Q: What does r2SCAN+D4 give for Ga4BAs5 (I-4m2)?
A: The V/N is 20.6 Å³ per atom.

Task: estimate the DFT (PBEsol) result for Mg3Cd3Se2Te4 (P3m1) (+0.5% biaxial strain in the (0001) plane).
Answer: strain energy per atom 0.335 meV per atom and mean in-plane normal stress in the tension-positive convention 0.342 GPa

Task: estimate the DFT-LDA result for V$_{3}$P (Pm$\bar{3}$n).
Answer: heat of formation -0.76 eV/atom

Q: What does r2SCAN meta-GGA give for ordered In$_{0.75}$Al$_{0.25}$As (P$\bar{4}$3m)?
A: The heat of formation is -0.44 eV/atom.

Task: estimate the WC result for Ti$_{6}$InSn (P$\bar{6}$m2) (lattice fixed to that of Ti$_{6}$InGe).
Answer: electronic density of states near the Fermi level (within about 0.2 eV) 0.859 states/eV per atom

Task: estimate the DFT (PBEsol) result for V3In (Cmmm).
Answer: heat of formation 0.16 eV/atom

Q: What does HSE06 hybrid DFT give for Ba$_{2}$Bi$_{2}$O$_{2}$S$_{3}$ (C2/m) (-2.25% (100) biaxial strain)?
A: The theoretical direct gap E$_{g}$,dir is 2.447 eV.

Task: estimate the r2SCAN meta-GGA result for Zn$_{2}$ZrN$_{2}$ (P$\bar{3}$m1).
Answer: V/N 12.6 Å³ per atom

Task: estimate the DFT (PBEsol) result for ordered Cd$_{0.6}$Hg$_{0.4}$S$_{0.2}$Te$_{0.8}$ (R3m) (remark: doubtful).
Answer: directionally averaged lattice thermal conductivity κ$_{L}$ at 300 K 1.390 W/m·K, κ$_{L}$ (⊥ c, 300 K) 1.585 W/m·K, lattice contribution to the c-axis thermal conductivity at 300 K 1.002 W/m·K and mean phonon thermal conductivity κ$_{ph}$ at 300 K, excluding phonon-isotope scattering 1.397 W/m·K

Q: What does GW (G0W0@HSE06) give for cubic perovskite barium zirconium oxide (-1% strain applied along the [001] axis)?
A: The theoretical bandgap is 5.15 eV.
As measured, unstrained BaZrO3 (Pm-3m) has a band gap of 4.93 eV (powder, diffuse reflectance).

Q: What does SCAN+rVV10 give for Pb$_{5}$Sn$_{2}$S$_{5}$Se$_{2}$ (R3m) (remark: doubtful: it includes the strain energy of another functional's geometry)?
A: The heat of formation is -0.55 eV/atom.

Task: estimate the PET-OMAD-S (machine-learned potential) result for Sr$_{2}$AgGa$_{3}$ (Pmm2) (remark: without LO-TO splitting).
Answer: highest phonon wavenumber at q = 0 (without LO–TO splitting) 215 cm⁻¹